Computed values

Crystal & Symmetry & System & experiment & Theory & Remark & Result \\
\hline
MgCd4S2Se3 & No. 44 & biaxially strained by +3% in the (001) plane, cell otherwise fixed & - & PBEsol & doubtful & low-frequency dielectric constant 11 \\
ZnMnO3 & No. 148 & - & - & PBEsol+DMFT & - & calculated energy band gap 2.1 eV \\
Sc3Zr2TiCo6 & No. 65 & - & - & LDA & - & net magnetic moment μ 0.0 μB/atom \\
Pb3STe2 & P-3m1 & - & - & BEEF-vdW & - & calculated minimum direct band gap 0.881 eV \\
Sc2FeCuCo4C2 & I4/mmm & - & - & LDA & - & electronic DOS in a window of about ±0.4 eV centered on the Fermi energy 0.637 states/eV per atom \\
K2NiF2Br2 & C2/m & - & - & HISS & without LO-TO splitting & ω_max(Γ) 479 1/cm \\
Au2MnZrSe4 & No. 42 & - & - & PBEsol & - & formation energy per atom -0.4 eV/atom \\
Cd4ZnS3Se2 & R3m & - & - & r2SCAN & - & cell length a 4.156 Å; c 51.14 Å; crystal density 5.009 g/cm³; mean distance to the closest neighbouring atom 2.503 Å \\
ordered AlP0.25As0.75 & No. 38 & under 2 GPa & - & SCAN0 & - & calculated minimum direct band gap 2.923 eV \\
GdSnO & C2/m & - & - & SevenNet-l3i5 (machine-learned potential) & - & bulk modulus B_0 73 GPa \\
Ca2CuZn & No. 160 & - & - & rVV10 & - & bulk modulus B_0 28 GPa \\
LaSF & P4/nmm & - & - & RPA@r2SCAN & - & formation energy per atom -3.4 eV/atom \\
In3BAl2Sb6 & No. 25 & - & - & PBEsol & - & volume per atom 30 Å^3/atom \\
TiNbSe4 & No. 10 & biaxially strained by +2% in the (001) plane, cell otherwise fixed & - & rVV10 & without LO-TO splitting & ω_max(Γ) 276 1/cm \\
Bi3AsSe6 & No. 160 & - & - & GFN1-xTB (tight binding) & without LO-TO splitting & ω_max(Γ) 242 1/cm \\
Sc2InAlN4 & No. 156 & under 12 GPa & - & PET-OMAD-S (machine-learned potential) & - & volume per atom 12 Å^3/atom \\
CdHgZn2Te4 & No. 156 & - & - & PBEsol & - & bulk modulus B_0 45 GPa \\
V4Cr2N3 & C2 & - & - & PBEsol & - & average Cr-site bond length (3 nearest neighbors) 1.938 Å \\
InGa5Al2Sb8 & R3m & - & - & r2SCAN & - & minimum optical phonon frequency ω_min at the Γ point (imaginary modes negative) 23.34 1/cm; mean κ_lat (T = 300 K) 17.11 W m-1 K-1; in-plane (⊥ c) lattice thermal conductivity at room temperature 19.87 W m-1 K-1; lattice thermal conductivity parallel to c (300 K) 11.60 W m-1 K-1; average lattice thermal conductivity of the isotopically pure crystal at room temperature 17.39 W m-1 K-1 \\
MgHfZn4 & No. 191 & - & - & PET-OMAD-S (machine-learned potential) & - & elastic stiffness c44 27.09 GPa; Hill-averaged Poisson ratio 0.251; longitudinal acoustic velocity (polycrystalline average) 4.146 km/s; polycrystalline transverse sound velocity 2.391 km/s; Debye temperature from elastic constants 311.8 K \\
ordered Rb0.75K0.25H & No. 65 & - & - & r2SCAN & - & formation energy per atom -0.3 eV/atom \\
B2NP & No. 156 & -1.5% (11-20) biaxial strain & - & MACE-MPA-0 (machine-learned potential) & - & volume per atom 9 Å^3/atom \\
TaIrGe & No. 189 & lattice fixed to that of TaNiGe & - & PBEsol & doubtful & phonon-induced electrical resistivity parallel to the basal plane at room temperature 318.6 μΩ-cm; c-axis electron-phonon resistivity at room temperature 156.5 μΩ-cm; total EPC strength λ 1.168; electronic MFP λ_e (T = 300 K) 1.469 nm \\
MgZn2O3 & No. 119 & -2.25% (110) biaxial strain & MgZn2O3 (alloy, P63mc): band gap 3.99 eV (film, optical transmission) & PBEsol & - & calculated minimum direct band gap 1.347 eV \\
In2Ga3P4As & Imm2 & - & - & PET-OMat-S+D3(BJ) (machine-learned potential) & - & bulk modulus B_0 70 GPa \\
cadmium germanium nitride & No. 122 & - & - & WC & - & calculated minimum direct band gap 0.840 eV \\
Sr2Rh & No. 225 & - & - & HSE06 & doubtful: the average over energy may be far from the value at the Fermi level itself, and can even change the other way & electronic DOS in a window of about ±0.2 eV centered on the Fermi energy 0.804 states/eV per atom \\
Mg6Ti2NbPb3 & No. 12 & - & - & MACE-MPA-0 (machine-learned potential) & - & minimum optical phonon frequency ω_min at the Γ point (imaginary modes negative) 58.27 1/cm \\
strontium hexafluorogermanate & No. 225 & biaxially strained by +2.4% in the (111) plane, cell otherwise fixed & - & DD-r2SCANH+SOC & - & calculated energy band gap 13.3 eV \\
La3Te2S & No. 164 & - & - & r2SCAN & - & cell length a 4.403 Å; c 11.13 Å; crystal density 6.255 g/cm³; mean distance to the closest neighbouring atom 3.100 Å; shortest Te–neighbor distance in the first coordination shell 3.230 Å; longest Te–neighbour distance in the first coordination sphere 3.257 Å \\
CdHe2HfF6 & No. 225 & - & - & PBEsol & - & volume per atom 15 Å^3/atom \\
Na2CaSnBr6 & R3 & - & - & rev-vdW-DF2 & - & calculated minimum direct band gap 3.375 eV \\